Calculations on Ti4Ga2CN [P-3m1] with r²SCAN yield a volume of 13 Å^3/atom.
Calculations on ZnPdAu<sub>6</sub> [I4/mmm, tetragonal] with MS0 yield a volume of 16 Å^3/atom.
With SevenNet-0 (machine-learned potential), we obtain for Ni2AuGa [P4/mmm] a volume of 13 Å^3/atom.
With MACE-MPA-0+D3(BJ) (machine-learned potential), we obtain for β-mercuric iodide a volume of 39 Å^3/atom. As measured, it has a volume of 40.75 Å³/atom (diffraction).
With PET-OMAD-S (machine-learned potential), we obtain for marcasite iron disulfide (pressure: 2 GPa) a volume of 13 Å^3/atom. Measurements on FeS2 (Pnnm) at ambient pressure find a volume of 13.61 Å³/atom (diffraction).
With LDA, we obtain for ordered NbOI<sub>0.5</sub>Br<sub>1.5</sub> [P1, triclinic] (remark: doubtful) a volume of 22 Å^3/atom.
With GAM, we obtain for MgZnHgO<sub>3</sub> [P2/m, monoclinic] a volume of 13 Å^3/atom.
With r²SCAN, we obtain for Hf<sub>6</sub>CNO [P312, trigonal] (uniaxial [1-100] strain of -3%) a volume of 15 Å^3/atom.
With r2SCAN+rVV10, we obtain for LiSr2AgO4 [P4/mmm] a volume of 14 Å^3/atom.
With SevenNet-l3i5 (machine-learned potential), we obtain for W<sub>3</sub>Mn [Fm-3m, cubic] a volume of 15 Å^3/atom.
Calculations on YAu2Ge2 [I4/mmm] (at 3 GPa) with HSE06 yield a volume of 19 Å^3/atom.
With r²SCAN, we obtain for ordered Zn<sub>0.5</sub>Cd<sub>0.5</sub>S<sub>0.5</sub>Se<sub>0.5</sub> [Cm, monoclinic] a volume of 24 Å^3/atom.
With MS-PBEl, we obtain for Ti<sub>3</sub>VCN [Imm2, orthorhombic] a volume of 13 Å^3/atom.
With PBEsol, we obtain for Mg2MnRuAl2 [Cmmm] a volume of 18 Å^3/atom.
With rev-vdW-DF2, we obtain for ordered W<sub>0.5</sub>Mo<sub>0.5</sub>Se<sub>2</sub> [P-6m2, hexagonal] a volume of 21 Å^3/atom.
Calculations on Cs<sub>2</sub>KInBr<sub>4</sub> [P2/m, monoclinic] with r²SCAN yield a volume of 42 Å^3/atom.
Calculations on PbAs<sub>2</sub>S<sub>4</sub> [R-3m, rhombohedral] with LDA yield a volume of 21 Å^3/atom. Experiment gives PbAs2S4 (Pnma) a volume of 23.16 Å³/atom (diffraction).
Calculations on C<sub>2</sub>F<sub>6</sub>S [P2<sub>1</sub>/m, monoclinic] (pressure: 2 GPa) with r2SCAN+rVV10 yield a volume of 12 Å^3/atom.
With SevenNet-l3i5 (machine-learned potential), we obtain for Au<sub>2</sub>Cu<sub>3</sub>AgIn<sub>2</sub> [C222, orthorhombic] a volume of 17 Å^3/atom.
With r²SCAN, we obtain for Ba<sub>2</sub>CN<sub>2</sub>Br<sub>2</sub> [C2/m, monoclinic] ((001) in-plane biaxial strain of -1.5%) a volume of 27 Å^3/atom.
Calculations on Mo<sub>6</sub>GeSi<sub>2</sub> [P-62m, hexagonal] with TM yield a volume of 15 Å^3/atom.
Calculations on wurtzite boron phosphide [P6<sub>3</sub>mc, hexagonal] with PBEsol yield a volume of 12 Å^3/atom. Experimentally, BP (F-43m) has a volume of 11.68 Å³/atom (diffraction).
With r²SCAN, we obtain for ordered CdSe<sub>0.5</sub>Te<sub>0.5</sub> [P-4m2, tetragonal] (uniaxial [001] strain of -0.75%) a volume of 32 Å^3/atom.
With PBEsol, we obtain for GeSiN<sub>2</sub>O [Cc, monoclinic] a volume of 13 Å^3/atom.